Calculated properties

YMnPdGe2 (I-4m2)
functional: PET-OMat-S (machine-learned potential)
compression modulus: 95 GPa

FeAlGe (P42/mmc)
functional: r2SCAN
compression modulus: 149 GPa

Y₂Sb (P4/nmm, #129)
functional: vdW-DF-cx
compression modulus: 67 GPa

Ca4NiAu3 (Pmm2)
functional: PET-OMat-S (machine-learned potential)
compression modulus: 47 GPa

WMoSrS₆ (C2/m, #12)
functional: PET-OMAD-S (machine-learned potential)
compression modulus: 52 GPa

titanite-type CaSi2O5 (C2/c)
functional: PBEsol
compression modulus: 171 GPa
experiment: bulk modulus = 178.2 GPa (titanite structure, A2/a, isothermal, high-pressure phase, K' fixed at 4, high-pressure X-ray diffraction)

ordered ZnSe₀.₂Te₀.₈ (I-4m2, #119)
functional: HSE06
compression modulus: 50 GPa

Li₇Zn (Fm-3m, #225)
functional: AM05
compression modulus: 22 GPa

Hf2CrPt (P4/mmm)
functional: HSE06
compression modulus: 140 GPa

ordered In₀.₂₅Sc₀.₇₅N (R3m, #160)
functional: r2SCAN
compression modulus: 146 GPa

GeO₂ (Pa-3, #205)
functional: LDA
compression modulus: 255 GPa
experiment: GeO2 (P42/mnm): bulk modulus = 259 GPa (single crystal, ultrasonics)

CdZnCaSeO₆ (R3, #146)
functional: MACE-MPA-0 (machine-learned potential)
compression modulus: 123 GPa

Ti₂MgHfAs₂ (I4mm, #107)
functional: PBEsol
compression modulus: 115 GPa

CaMgV2O7 (C2)
functional: PET-OMAD-S (machine-learned potential)
compression modulus: 83 GPa

Ru₄HfGe₃ (Pmmm, #47)
functional: PET-MAD-S 1.6 (machine-learned potential)
compression modulus: 200 GPa

V₂ZrC₂ (Immm, #71)
functional: MACE-MPA-0 (machine-learned potential)
compression modulus: 183 GPa

La₂YbO₄I (P4/mmm, #123)
functional: r2SCAN
compression modulus: 56 GPa

NbPtGe (Pnma)
functional: r2SCAN
compression modulus: 204 GPa

Nb₃ZrSi₂ (Fmm2, #42)
functional: MACE-MPA-0 (machine-learned potential)
compression modulus: 195 GPa

WFe2AuN (P4/mmm)
functional: PET-OMat-S (machine-learned potential)
remark: not the ground state
compression modulus: 174 GPa

Eu3TiPt4 (P4/mmm)
functional: PET-OMat-S (machine-learned potential)
compression modulus: 92 GPa

In₄Rh₂IrBa (R-3m, #166)
functional: PET-OMAD-S (machine-learned potential)
compression modulus: 71 GPa

FeLa₂MgO₆ (C2/m, #12)
functional: PET-OMat-S (machine-learned potential)
compression modulus: 115 GPa

SnInTa₄C₂ (P-6m2, #187)
functional: r2SCAN
compression modulus: 183 GPa

VBaSbO₆ (P312, #149)
functional: PET-OMAD-S (machine-learned potential)
compression modulus: 90 GPa

Bi₂Sr₄Se (I4/mmm, #139)
functional: PBEsol
compression modulus: 32 GPa

ZnCaSi (P-6m2, #187)
functional: MACE-MPA-0 (machine-learned potential)
compression modulus: 54 GPa

Na₂H₂Te (C2/c, #15)
functional: HSE06
compression modulus: 20 GPa

Zn₃Ag₄MgCa₂ (P-4m2, #115)
functional: r2SCAN
compression modulus: 60 GPa

Mo7Pt (P4/mmm)
functional: EAM (force field)
compression modulus: 252 GPa

GaAl₂Zn₃Au₃Zr₃ (P-1, #2)
functional: PET-OMat-S (machine-learned potential)
compression modulus: 109 GPa

ordered Mg₀.₂Hg₀.₈S (P6₃mc, #186)
functional: SevenNet-0+D3(BJ) (machine-learned potential)
compression modulus: 53 GPa